Q: What does r2SCAN+rVV10 give for Ba<sub>3</sub>ZnO<sub>4</sub> in R-3c, no. 167?
A: The compression modulus is 82 GPa.

Task: estimate the DFT-r2SCAN result for Mg<sub>2</sub>Ga in P-62c, no. 190.
Answer: compression modulus 52 GPa

Task: estimate the r2SCAN+D4 result for Sb<sub>8</sub>Te<sub>9</sub> in R-3m, no. 166.
Answer: compression modulus 30 GPa

Q: What does DFT-r2SCAN give for CuInSnSe<sub>4</sub> in Imma, no. 74?
A: The compression modulus is 65 GPa.

Q: What does r2SCAN+rVV10 give for SrLaMgTaO6 in Pc?
A: The compression modulus is 154 GPa.

Q: What does DFT-r2SCAN give for PtAu in P4/mmm, no. 123?
A: The compression modulus is 207 GPa.

Q: What does DFT-r2SCAN give for Bi<sub>2</sub>Cu(SeO<sub>3</sub>)<sub>4</sub> in P2<sub>1</sub>/c, no. 14?
A: The compression modulus is 41 GPa.

Task: estimate the r2SCAN+U result for SrW<sub>2</sub>O<sub>6</sub> in C2/m, no. 12.
Answer: compression modulus 98 GPa

As measured, P (Cmce) has a bulk modulus of 30.4 GPa (black, 298 K, isothermal).
Q: What does DFT-r2SCAN give for black phosphorus (P)?
A: The compression modulus is 29 GPa.

Task: estimate the DFT-r2SCAN result for CaSc<sub>4</sub>Ge<sub>3</sub>O<sub>13</sub> in P6<sub>3</sub>, no. 173.
Answer: compression modulus 108 GPa

Task: estimate the DFT-r2SCAN result for SrPd<sub>2</sub>Al<sub>5</sub> in Immm, no. 71.
Answer: compression modulus 84 GPa

Q: What does r2SCAN+rVV10 give for Y<sub>2</sub>O<sub>2</sub>(O<sub>2</sub>) in C2/m, no. 12?
A: The compression modulus is 148 GPa.

Q: What does DFT-r2SCAN give for MgZn2Te3 in Cc?
A: The compression modulus is 45 GPa.

Q: What does DFT-r2SCAN give for ZrGe in Pnma?
A: The compression modulus is 132 GPa.

Q: What does r2SCAN+rVV10 give for CsYCdSe<sub>3</sub> in Cmcm, no. 63?
A: The compression modulus is 27 GPa.

Task: estimate the r2SCAN+rVV10 result for LaLuAl<sub>4</sub> in F-43m, no. 216.
Answer: compression modulus 78 GPa

In experiments on LaNi5 (P6/mmm), the bulk modulus is 126.8 GPa (single crystal).
Task: estimate the DFT-r2SCAN result for CaCu5-type LaNi5 in P6/mmm.
Answer: compression modulus 147 GPa

Task: estimate the DFT-r2SCAN result for ScGaO<sub>3</sub> in R-3, no. 148.
Answer: compression modulus 209 GPa

Q: What does r2SCAN+rVV10 give for LaOS in Cmce, no. 64?
A: The compression modulus is 97 GPa.

Q: What does DFT-r2SCAN give for γ-Fe<sub>23</sub>C<sub>6</sub>?
A: The compression modulus is 224 GPa.

Q: What does DFT-r2SCAN give for YPd5Sn in P4/mmm?
A: The compression modulus is 135 GPa.

Q: What does DFT-r2SCAN give for CaLa<sub>2</sub>Cu<sub>6</sub> in P6/mmm, no. 191?
A: The compression modulus is 67 GPa.

Q: What does r2SCAN+rVV10 give for Ga<sub>4</sub>SnSb<sub>2</sub>Se in I-42m, no. 121?
A: The compression modulus is 53 GPa.

Q: What does r2SCAN+rVV10 give for In<sub>2</sub>TeSe<sub>4</sub> in I4/m, no. 87?
A: The compression modulus is 25 GPa.